Young's modulus, by material and method

### rock-salt TaC (Fm-3m)
| source | value | notes |
|---|---|---|
| measured | 560 GPa | - |
| measured | 487 GPa | nanoindentation |
| HSE06 hybrid DFT | 600.4 GPa | calculated |
| WC | 558.1 GPa | calculated |
| PBE0 | 603 GPa | calculated |
| HSEsol | 623 GPa | calculated |
| DFT (PBE) | 540.8 GPa | calculated |
| r2SCAN meta-GGA | 567 GPa | calculated |
| revPBE | 526 GPa | calculated |
| AM05 | 572.6 GPa | calculated |

### X2-Lu2SiO5 (C2/c)
| source | value | notes |
|---|---|---|
| measured | 176 GPa | polycrystal, 295 K, impulse excitation |
| r²SCAN+rVV10 | 169 GPa | calculated |
| r2SCAN meta-GGA | 169 GPa | calculated |

### SiO2 (P3121)
| source | value | notes |
|---|---|---|
| measured | 95.6 GPa | single crystal, Hill average of measured single-crystal constants |
| measured | 76 GPa | quartz, single crystal, whisker, along whisker axis |
| r²SCAN+rVV10 | 100 GPa | calculated |

### 15R-SiC (R3m)
| source | value | notes |
|---|---|---|
| measured | 442 GPa | 15R, single crystal, 298 K, nanoindentation, Lely platelet |
| r2SCAN meta-GGA | 469 GPa | calculated |

### Al2SiO4F2 (Pnma)
| source | value | notes |
|---|---|---|
| measured | 300 GPa | topaz |
| r2SCAN meta-GGA | 282 GPa | calculated |
| HSE06 hybrid DFT | 278 GPa | calculated |

### VN (Fm-3m)
| source | value | notes |
|---|---|---|
| measured | 357 GPa | NaCl type |
| measured | 380 GPa | cubic, 298 K |
| DFT (PBE) | 407.1 GPa | calculated |
| r²SCAN+rVV10 | 457.5 GPa | calculated |
| DFT-LDA | 484.1 GPa | calculated |
| r2SCAN meta-GGA | 450.3 GPa | calculated |
| PET-OMAD-S (machine-learned potential) | 397.1 GPa | calculated |
| DFT (PBEsol) | 448.6 GPa | calculated |
| CHGNet 0.3.0 (machine-learned potential) | 36.06 GPa | calculated |

### B2 CoAl (Pm-3m)
| source | value | notes |
|---|---|---|
| measured | 294 GPa | B2 |
| measured | 300 GPa | - |
| PBE0 | 287 GPa | calculated |
| LAK | 286 GPa | calculated |
| vdW-DF-cx | 289.8 GPa | calculated |
| DFT (PBE) | 273.5 GPa | calculated |
| r2SCAN meta-GGA | 327 GPa | calculated |
| revTPSS | 333 GPa | calculated |
| DFT-LDA | 314.1 GPa | calculated |
| HSE06 hybrid DFT | 277 GPa | calculated |

### M-type hexaferrite SrFe12O19
| source | value | notes |
|---|---|---|
| measured | 180 GPa | ceramic, 296 K |
| r²SCAN+U | 198 GPa | calculated |

### cubic Lu2O3
| source | value | notes |
|---|---|---|
| measured | 204 GPa | - |
| measured | 200 GPa | ceramic |
| measured | 178 GPa | ceramic |
| measured | 180 GPa | cubic |
| DFT (PBE) | 180 GPa | calculated |
| r²SCAN+D4 | 196 GPa | calculated |
| HSEsol | 201 GPa | calculated |
| DFT (PBEsol) | 188 GPa | calculated |
| HSE06 hybrid DFT | 195 GPa | calculated |
| DFT-LDA | 198 GPa | calculated |
| PBE0 | 195 GPa | calculated |
| r2SCAN meta-GGA | 195 GPa | calculated |

### monoclinic HfO2
| source | value | notes |
|---|---|---|
| measured | 240 GPa | monoclinic, 298 K |
| measured | 283.6 GPa | powder, sonic resonance at room temperature |
| measured | 246 GPa | monoclinic, ceramic, 298 K |
| DFT (PBE) | 255.2 GPa | calculated |
| PET-OMat-S (machine-learned potential) | 253.7 GPa | calculated |
| DFT-LDA | 271 GPa | calculated |
| r2SCAN meta-GGA | 265 GPa | calculated |
| SevenNet-l3i5+D3(BJ) (machine-learned potential) | 243.4 GPa | calculated |
| DFT (PBEsol) | 268.1 GPa | calculated |
| MACE-MPA-0+D3(BJ) (machine-learned potential) | 233.1 GPa | calculated |
| SevenNet-0 (machine-learned potential) | 230.2 GPa | calculated |

### In4Se3 (Pnnm)
| source | value | notes |
|---|---|---|
| measured | 47 GPa | ultrasonic pulse-echo |
| r²SCAN+rVV10 | 47 GPa | calculated |
| DFT (PBEsol) | 46 GPa | calculated |
| r2SCAN meta-GGA | 41 GPa | calculated |

### Mn6Ni16Si7 (Fm-3m)
| source | value | notes |
|---|---|---|
| measured | 220 GPa | polycrystal, Berkovich nanoindentation |
| r2SCAN meta-GGA | 238 GPa | calculated |